Formula  Space group  Case  Theory  Result  expt.
CaO$_{5}$SiTi  C2/c  +1.5% biaxial strain in the (100) plane  DFT-PBEsol  cell parameter a 6.565 Å; b 8.832 Å; length of lattice vector c 7.158 Å; mass per unit volume 3.444 g/cm3; average nearest-neighbor distance 1.793 Å; shortest bond length from O to its first coordination sphere 1.653 Å  unstrained CaO5SiTi (titanite, C2/c): density 3480 kg/m³
Ca4CTeI2  C2/m  -  DFT-PBE  cell parameter a 15.15 Å; b 4.164 Å; length of lattice vector c 7.756 Å; mass per unit volume 3.821 g/cm3; average nearest-neighbor distance 2.798 Å; ∠(a, c) of the conventional cell 100.3 °  -
MgSnO2  P21/m  +1% uniaxial strain along [010], other dimensions held  LAK  hole effective mass (harmonic mean over directions) 1.495 m0  -
Ni$_{5}$Sc  P6/mmm  -0.8% uniaxial strain along [0001]  RPBE  magnetization M 0.3 Bohr magnetons per atom  -
BaCu2As2  C2/m  -  RPBE  formation energy -0.5 eV/atom  -
AlAs$_{3}$GaIn  Fdd2  -  PET-OMAD-S (machine-learned potential)  formation energy -0.3 eV/atom  -
Sb  Pm$\bar{3}$m  -  DFT-r2SCAN  average volume per atom 29 Å3/atom  volume 31.55 Å³/atom (diffraction)
Al$_{4}$Ga$_{2}$NSb$_{5}$  P3m1  -  LAK  N(E) within ~0.4 eV of E$_{F}$ 0.112 states/eV per atom  -